| Crystal | Symmetry | Functional | Remark | K/G | Longitudinal wave velocity [km s⁻¹] | Transverse speed of sound [km s⁻¹] | Mean sound velocity vm [km s⁻¹] | ΘD [K] | Minimal lattice thermal conductivity (k_min) [W/(m·K)] | experimental value |
|---|---|---|---|---|---|---|---|---|---|---|
| IrCoWV | #47 | r²SCAN | metallic, and in good metals electrons carry most of the heat | 2.16 | 5.40 | 2.89 | 3.23 | 405 | 1.1 | - |
| ZnGa3ON3 | P1 | r²SCAN | - | 2.00 | 6.87 | 3.76 | 4.19 | 552 | 1.6 | - |
| ZnAu₄Mg₂Ca | #166 | r²SCAN | metallic, and in good metals electrons carry most of the heat | 3.25 | 3.04 | 1.42 | 1.60 | 178 | 0.46 | - |
| Y2Ir2Ga | C2/c | r²SCAN | metallic, and in good metals electrons carry most of the heat | 3.13 | 4.09 | 1.93 | 2.18 | 238 | 0.60 | - |
| disodium hexahydroxoplatinate | #147 | r²SCAN+rVV10 | - | 1.67 | 3.99 | 2.30 | 2.56 | 370 | 1.1 | - |
| RhCo | #123 | r²SCAN | metallic, and in good metals electrons carry most of the heat | 2.36 | 5.77 | 3.00 | 3.36 | 428 | 1.2 | - |
| C₁₂H₂₂Er₂O₂₃ | #1 | r²SCAN+rVV10 | - | 2.28 | 4.81 | 2.53 | 2.83 | 405 | 1.3 | - |
| In₄BiAgS₈ | #160 | r²SCAN | - | 3.44 | 4.27 | 1.95 | 2.20 | 227 | 0.55 | - |
| Ca2AgAu3Al4 | P-4m2 | r²SCAN | metallic, and in good metals electrons carry most of the heat | 2.91 | 4.14 | 2.01 | 2.26 | 247 | 0.61 | - |
| MgTeF₆ | #148 | r²SCAN | - | 0.77 | 3.52 | 2.43 | 2.65 | 325 | 0.79 | - |
| SnLa₅Sb₄ | #87 | r²SCAN+rVV10 | metallic, and in good metals electrons carry most of the heat | 2.10 | 3.82 | 2.06 | 2.30 | 210 | 0.41 | - |
| Pt₃La₄Te | #194 | r²SCAN | metallic, and in good metals electrons carry most of the heat | 2.42 | 3.49 | 1.80 | 2.02 | 195 | 0.42 | - |
| Ga₂Zr₅C₃ | #166 | r²SCAN | metallic, and in good metals electrons carry most of the heat | 1.41 | 6.65 | 4.02 | 4.44 | 522 | 1.3 | - |
| NiYSrO₄ | #107 | r²SCAN+U | metallic, and in good metals electrons carry most of the heat | 1.78 | 6.78 | 3.84 | 4.28 | 554 | 1.5 | - |
| KBaMnO4 | Pnma | r²SCAN+U | - | 2.30 | 4.49 | 2.35 | 2.63 | 307 | 0.79 | - |
| Ga₄Mg₂La | #71 | r²SCAN | metallic, and in good metals electrons carry most of the heat | 1.65 | 4.68 | 2.71 | 3.01 | 321 | 0.72 | - |
| Ag₂LaCa₂Ge₂ | #166 | r²SCAN | metallic, and in good metals electrons carry most of the heat | 1.38 | 4.13 | 2.51 | 2.77 | 284 | 0.60 | - |
| Zr₃HfMg₃ | #176 | r²SCAN | metallic, and in good metals electrons carry most of the heat | 1.80 | 4.78 | 2.70 | 3.00 | 317 | 0.71 | - |
| ordered BaMg₀.₈Zn₀.₂ | #123 | r²SCAN | metallic, and in good metals electrons carry most of the heat | 1.47 | 3.09 | 1.85 | 2.05 | 178 | 0.32 | - |
| GdSr₂O₄ | #55 | r²SCAN | - | 2.24 | 5.17 | 2.74 | 3.06 | 361 | 0.93 | - |
| Ca2RhAs2 | C2/m | r²SCAN | metallic, and in good metals electrons carry most of the heat | 1.68 | 4.66 | 2.68 | 2.98 | 319 | 0.72 | - |
| PrPtGa | Pnma | r²SCAN | metallic, and in good metals electrons carry most of the heat | 3.75 | 3.69 | 1.63 | 1.84 | 199 | 0.51 | - |
| AgMgCo2F8 | Amm2 | r²SCAN+U | - | 4.44 | 5.50 | 2.29 | 2.59 | 335 | 1.1 | - |
| AuCu₃Ba₂ | #69 | r²SCAN | metallic, and in good metals electrons carry most of the heat | 2.23 | 3.23 | 1.71 | 1.91 | 193 | 0.43 | - |
| BiSn₂Sr₅ | #140 | r²SCAN | metallic, and in good metals electrons carry most of the heat | 1.33 | 3.50 | 2.15 | 2.37 | 210 | 0.39 | - |
| SnCuY₃Se₇ | #173 | r²SCAN | - | 2.19 | 3.92 | 2.09 | 2.33 | 239 | 0.53 | - |
| stannite-type CZGeS | - | r²SCAN | - | 2.25 | 5.49 | 2.90 | 3.24 | 365 | 0.90 | Debye temperature = 340 K (polycrystal, from elastic constants, from ultrasonic pulse-echo speeds of sound) |
| TiGaF₆ | #2 | r²SCAN+U | - | 0.88 | 4.38 | 2.95 | 3.22 | 412 | 1.1 | - |
| Ga₂PdNi | #4 | r²SCAN | metallic, and in good metals electrons carry most of the heat | 2.58 | 5.02 | 2.54 | 2.85 | 355 | 0.99 | - |
| ZrAgZn11 | C2/m | r²SCAN | metallic, and in good metals electrons carry most of the heat | 1.77 | 4.89 | 2.78 | 3.09 | 373 | 0.96 | - |
| PdTeO₄ | #60 | r²SCAN | - | 2.26 | 6.17 | 3.26 | 3.64 | 473 | 1.3 | - |
| PdMg₂O₄ | #74 | r²SCAN | - | 2.40 | 7.07 | 3.66 | 4.10 | 550 | 1.6 | - |